Calculated properties

Experiment gives CuCl (F-43m) an optical gap of 3.2 eV (Z3 exciton absorption). Within DFT-PBEsol, zinc-blende CuCl (space group F-43m) is found to have a theoretical smallest direct gap of 0.550 eV.
AlN (uniaxial strain ∥ [11$\bar{2}$0]: +3%) was studied in revPBE+D3(BJ), where its hole eff. mass (directional harmonic avg.) equals 0.624 m_e, its ΔE vs. the undeformed cell equals 8.488 meV/atom and its axial stress under uniaxial loading (tensile positive) equals 8.697 GPa.
As measured, unstrained O2Ti (rutile, P42/mnm) has a highest zone-centre phonon of 826 cm⁻¹ (single crystal, B2g mode). rutile O$_2$Ti (space group No. 136) (biaxial ε$_∥$ = +1%, (001) plane) was studied in Buckingham (force field) (remark: without LO-TO splitting), where its highest Γ-point phonon frequency equals 841 cm-1.
CdZnO2 (space group P3m1) (-1.5% biaxial strain in the (0001) plane) was studied in SCAN, where its theoretical smallest direct gap equals 0.300 eV.
When Mn2AlB2 (Cmmm) is measured, a = 2.918, b = 11.038, c = 2.893 Å (orthorhombic Fe2AlB2-type MAB phase, single crystal, on the paper's own axes). Within DFT-PBE, Mn2AlB2 MAB phase (space group Cmmm) is found to have a unit-cell edge length a of 2.889 Å, a b lattice parameter of 11.09 Å, a cell parameter along the c axis of 2.833 Å, a theoretical density of 5.799 g/cc and an average nearest-neighbor distance of 2.006 Å.
GaN$_4$ScY$_2$ (space group No. 10) was studied in DFT-r2SCAN, where its bulk elastic modulus equals 180 GPa.
Within DFT-r2SCAN, O$_3$W (space group No. 63) (uniaxial strain ∥ [100]: -1%) is found to have a ΔE vs. the undeformed cell of 0.800 meV/atom and an axial stress under uniaxial loading (tensile positive) of -1.659 GPa.
ZnGaAlO4 (space group Imma) (+1.5% biaxial strain in the (100) plane) was studied in PBE0@PBE, where its theoretical smallest direct gap equals 5.572 eV.
NiPdSi$_4$Ti$_2$ (space group No. 6) (external pressure of 4.5 GPa) was studied in DFT-r2SCAN, where its mean density of states in a window of roughly ±0.2 eV centred on E$_F$ equals 0.373 states/eV per atom.
Within DFT-r2SCAN, Ni$_3$Pd$_4$ (space group No. 166) (nonmagnetic calculation) (remark: doubtful: it includes the strain energy of another functional's geometry) is found to have an energy with respect to the ferromagnetically initialized state of 252.9 meV per Ni atom.
AgGeLiS$_3$ (space group No. 4) (biaxial ε$_∥$ = +1%, (001) plane) was studied in GLLB-SC, where its theoretical smallest direct gap equals 2.860 eV.
Measurements on PbS (Fm-3m) find a Poisson's ratio of 0.28 (galena, isotropic mean value for mineral), a longitudinal speed of sound of 3450 m/s (300 K, ultrasonic pulse-echo), a transverse speed of sound of 1900 m/s (300 K, ultrasonic pulse-echo) and a Debye temperature of 225 K (cubic NaCl, calorimetric, 3-D Debye fit to heat capacity, 50 K to room temperature). Within DFT-r2SCAN, galena (PbS) (space group Fm-3m) is found to have a VRH Poisson's ratio of 0.265, a longitudinal sound velocity v$_l$ (polycrystalline) of 3.683 km s⁻¹, a S-wave velocity of the polycrystalline material of 2.082 km s⁻¹ and a Θ$_D$ (elastic) of 230.7 K.
Within revTPSS, ordered GaP$_{0.5}$Sb$_{0.5}$ (space group No. 160) (biaxial ε$_∥$ = -1%, (0001) plane) is found to have a V/N of 24.1 Å3/atom.
Cd$_2$Co$_3$N$_2$Ni$_3$ (space group No. 47) (uniaxial strain ∥ [100]: +4.5%) was studied in AM05, where its total magnetic moment per atom equals 0.33 μB per atom.
Within WC, ReZn (space group No. 221) is found to have a mean density of states in a window of roughly ±0.2 eV centred on E$_F$ of 0.802 states/eV per atom and an average Fermi velocity of 5.867 10⁵ m/s.
CeS$_6$Sr$_2$W (space group No. 123) was studied in DFT-PBEsol, where its V/N equals 24.4 Å3/atom.
Within DFT-r2SCAN, AuF (space group No. 225) is found to have a V/N of 15.4 Å3/atom.
BaCaCu$_4$O$_4$ (space group No. 119) was studied in MS2, where its electron effective mass m* equals 0.37 m_e.
Mg3CdHgSSe4 (space group Pm) (+2.4% biaxial strain in the (001) plane) was studied in DFT-PBE, where its hole eff. mass (directional harmonic avg.) equals 0.259 m_e.
Within HSE06@PBE, a 2D form of GaS$_2$Tl is found to have a theoretical smallest direct gap of 2.079 eV.
Within DFT-PBEsol, BaSrHf2O6 (space group P4/mmm) (+1.5% biaxial strain in the (110) plane) is found to have a theoretical electronic band gap of 3.41 eV.
Experimentally, unstrained O3Y2 (Ia-3) has a band gap of 5.6 eV (approximate). cubic O$_3$Y$_2$ (biaxial ε$_∥$ = -3%, (001) plane) was studied in HSE06@PBE, where its theoretical electronic band gap equals 5.84 eV.
Au$_4$InSb (space group No. 146) was studied in PET-OMAD-S (machine-learned potential) (remark: without LO-TO splitting), where its highest Γ-point phonon frequency equals 176 cm-1.
Within DFT-PBEsol, CrNbS$_4$ (space group No. 65) is found to have a unit-cell edge length a of 8.030 Å, a b lattice parameter of 8.150 Å, a cell parameter along the c axis of 3.357 Å, a theoretical density of 4.129 g/cc, an average nearest-neighbor distance of 2.328 Å and a d$_{min}$(Cr–first shell) of 2.286 Å.